1. Sr2FeZnO6 in Fm-3m: SOGGA calculated band-gap energy 0.00 eV
2. strontium manganese oxide Sr2MnO3 in C2/c: DFT (PBEsol) (remark: not the ground state) calculated band-gap energy 0.25 eV
3. Li7Sn intermetallic in P-1, cell parameters taken from Li7Al: HSE06 hybrid DFT calculated band-gap energy 0.00 eV
4. BiSb3Te6 in C2/m, ordered C2/m structure with 37% unlike-atom pairs: DFT (PBEsol) calculated band-gap energy 0.00 eV [experiment: BiSb3Te6 (alloy, R-3m): band gap = 0.17 eV (FTIR absorption edge)]
5. Ag2Al2STe3 in P1: vdW-DF3-opt1 calculated band-gap energy 1.14 eV
6. Ga5PAs4 in Imm2, +3% biaxial (001) strain at constant perpendicular cell length: HSE06@PBE calculated band-gap energy 0.86 eV [experiment: unstrained GaP0.2As0.8 (alloy, F-43m): band gap = 1.65 eV (300 K, direct, electroreflectance)]
7. tantalum phosphide TaP in Cmcm, +2% biaxial (001) strain at constant perpendicular cell length: r2SCAN meta-GGA calculated band-gap energy 0.00 eV [experiment: unstrained TaP (I41md): band gap = 0 eV (metallic, no gap)]
8. indium selenide In2Se in P-3m1: optPBE-vdW calculated band-gap energy 0.00 eV